Calculated properties

SrSn2 (C2/m) by PBEsol -> volume 32.0 Å³ per atom
hexagonal Ti6CuGa2 (P-62m) by MACE-MPA-0 (machine-learned potential) -> volume 16.2 Å³ per atom
Ti3Ru4Ni2Al3 (P-3m1) by MACE-MPA-0 (machine-learned potential) -> volume 13.8 Å³ per atom
cubic La3Au3Bi4 (I-43d), pressurized to 0.5 GPa by PBEsol -> volume 26.8 Å³ per atom
orthorhombic NiPd3 (Cmmm) by PET-OMat-S (machine-learned potential) -> volume 14.3 Å³ per atom
monoclinic C3H6N6O5 (P21/c) by MACE-MPA-0+D3(BJ) (machine-learned potential) -> volume 10.5 Å³ per atom [expt.: volume 9.64 Å³/atom (173 K, diffraction)]
tetragonal Mg4LaGa3 (P4/mmm) by HISS -> volume 22.7 Å³ per atom
orthorhombic Ag2CdSiSe2Te2 (Fmm2), -1% biaxial strain parallel to (001) by PET-OMAD-S (machine-learned potential) -> volume 27.6 Å³ per atom
hexagonal calcium nitride (Ca3N2) (P63/mmc) by PET-OMat-S+D3(BJ) (machine-learned potential) -> volume 18.7 Å³ per atom
tetragonal TaW4Cr4 (I4/mmm), +2% biaxial strain parallel to (001) by PBEsol -> volume 14.3 Å³ per atom
rhombohedral Mo3Co2Cu3 (R32) by r2SCAN (remark: doubtful: a missing or small moment may come from starting with too little spin, or none) -> volume 13.0 Å³ per atom
tetragonal K2LiScBr6 (I4/m) by LDA -> volume 26.8 Å³ per atom
orthorhombic Mn2Au5Si (Pbam) by PBEsol -> volume 16.0 Å³ per atom
Nb2Sn2S7Se (P3m1) by r²SCAN+rVV10 -> volume 21.6 Å³ per atom
rhombohedral CaPd4O8 (R-3m), -3% biaxial strain parallel to (0001) by BEEF-vdW -> volume 14.3 Å³ per atom
monoclinic Ba2Au2Zn (C2/m), +1.6% biaxial strain parallel to (001) by HSE06 -> volume 31.7 Å³ per atom